Simulation summary

crystal, space group, case, theory, remark, V/N [Å3/atom], measured
YScAlN3, P3m1, +0.8% uniaxial strain along [1-100], PET-OMAD-S (machine-learned potential), -, 11, -
Th3P4-type titanium(IV) nitride, I-43d, -, PET-OMat-S (machine-learned potential), -, 9, -
Sc2NiP, Amm2, -, AM05, -, 16, -
Ga3Al3As4Sb2, Cm, -, PET-OMat-S (machine-learned potential), -, 26, -
CsTiO6Cl, P312, -2.4% biaxial strain in the (0001) plane, r2SCAN meta-GGA, -, 15, -
IrPt2Sn, P4/mmm, -, r2SCAN+rVV10, -, 16, -
zinc-blende GaN, F-43m, -2.4% biaxial strain in the (001) plane, CHGNet 0.3.0 (machine-learned potential), -, 12, unstrained GaN (P63mc): volume = 11.52 Å³/atom (diffraction)
SrTeF6, C2/m, -, PET-MAD-S 1.6 (machine-learned potential), -, 21, -
zinc telluride, -, +1.5% uniaxial strain along [111], PET-OMat-S (machine-learned potential), -, 30, unstrained ZnTe (F-43m): volume = 28.22 Å³/atom (diffraction)
Ni2Au, Fd-3m, -, r2SCAN-L, -, 13, -
PdPbF6, R-3, -, DFT (PBEsol), doubtful: two programs disagree under PBEsol, 16, -
ScCoC2, Amm2, -, HSE06 hybrid DFT, -, 10, -
CaC2-type barium peroxide, -, -1.5% biaxial strain in the (110) plane, HSE06 hybrid DFT, -, 16, unstrained BaO2 (I4/mmm): volume = 16.33 Å³/atom (diffraction)
Heusler TiCu2Al, -, +0.8% biaxial strain in the (001) plane, r2SCAN meta-GGA, -, 13, unstrained TiCu2Al (Fm-3m): volume = 13.66 Å³/atom (diffraction)
ZnAu3, Pm-3m, -, PET-OMAD-S (machine-learned potential), -, 16, ZnAu3 (Cmce): volume = 16.26 Å³/atom (diffraction)
KAg2SbSe4, I-42m, +0.5% biaxial strain in the (100) plane, HSE06 hybrid DFT, -, 30, -
BC8 silicon, -, at 4.5 GPa, spline MEAM (force field), -, 17, Si (Ia-3) at ambient pressure: volume = 18.26 Å³/atom (diffraction)
Pb2AlNbO6, Fm-3m, -, HSE06 hybrid DFT, -, 12, -
Ce3InN, Pm-3m, -, HSE06 hybrid DFT, doubtful, 26, -
Ca2VO3, C2/m, -, MACE-MPA-0 (machine-learned potential), -, 13, -
ordered Hg0.25Zn0.75S0.5Te0.5, R3m, -, vdW-DF-cx, -, 25, -
B4P3N, Imm2, -, r2SCAN+rVV10, -, 15, -
MoRu5Al4, P4/mmm, -, PET-MAD-S 1.6 (machine-learned potential), -, 14, -
CoSn2, Fm-3m, -1% biaxial strain in the (001) plane, optB88-vdW, -, 21, unstrained CoSn2 (I4/mcm): volume = 18.42 Å³/atom (diffraction)
1T-vanadium diselenide, -, -0.8% biaxial strain in the (0001) plane, DFT-LDA, doubtful, 18, -
TiNi2Pb, Fm-3m, -, MACE-MPA-0 (machine-learned potential), -, 15, -
Ca2Co2BSi, Immm, -, PET-OMAD-S (machine-learned potential), -, 17, -
Hf2V3Pt, R-3m, -1.5% uniaxial strain along [0001], DFT (PBEsol), -, 16, -
SrAlF6, Fm-3m, +3.6% biaxial strain in the (001) plane, OFR2, -, 20, -
ordered KAgSe0.5Te0.5, P-6m2, -, DFT-LDA, -, 27, -
BaSrCaFeO5, Imm2, -, r2SCAN meta-GGA, doubtful, 14, -
Au2AgZn, P4/mmm, at 9 GPa, BLYP, doubtful: it relaxed to a cell whose proportions differ from the given one's by over 8%, 17, -